When argutite (germanium dioxide) is calculated with GGA-PBE, the computed band gap E_g is 1.37 eV. Experiment gives it a band gap of 4.6 eV (rutile, single crystal, spectroscopic ellipsometry).
We ran r2SCAN+rVV10 on MgTi (Pm-3m) (remark: doubtful: it includes the strain energy of another functional's geometry) and found that its E_form is 0.26 eV/atom.
We ran GGA-PBEsol on SnMgCaO4 (I4mm) and found that its cell volume per atom is 13.1 Å³ per atom.
When post-perovskite calcium iridate is calculated with GGA-PBEsol, the spin polarisation in the vicinity of the Fermi level is -7.44 %.
When Al5BP6 (Cm) is calculated with DFT-LDA, the directionally averaged hole effective mass (harmonic mean) is 0.352 m_e.
When Al5W (P6322) (ε_[0001] = +0.8%, uniaxial) is calculated with r²SCAN, the N(E) within ~0.4 eV of E_F is 0.170 states/eV per atom, the strain-induced change in total energy is 0.915 meV/atom and the σ (uniaxial, tension positive) is 2.269 GPa.
When HgAg2 (P6/mmm) is calculated with r²SCAN, the N(E) within ~0.2 eV of E_F is 0.308 states/eV per atom.
When ScYN2 (P4/mmm) is calculated with GGA-PBEsol, the cell volume per atom is 12.8 Å³ per atom.
When CSi4 (R3m) is calculated with GGA-PBEsol, the cell volume per atom is 15.7 Å³ per atom.
When TaSiC2 (P3m1) ((0001) plane strained biaxially by -1.2%) is calculated with AM05, the N(E) within ~0.4 eV of E_F is 0.293 states/eV per atom.
We ran DFT-LDA on beta-gallium telluride and found that its cell volume per atom is 28.9 Å³ per atom. As measured, GaTe (C2/m) has a volume of 29.94 Å³/atom (diffraction).
We ran SevenNet-l3i5+D3(BJ) (machine-learned potential) on Zn2HgCdS4 (P3m1) (+2% (10-10) biaxial strain, out-of-plane dimension fixed) and found that its lowest optical phonon frequency at Γ (imaginary shown as negative) is 30.75 cm^-1.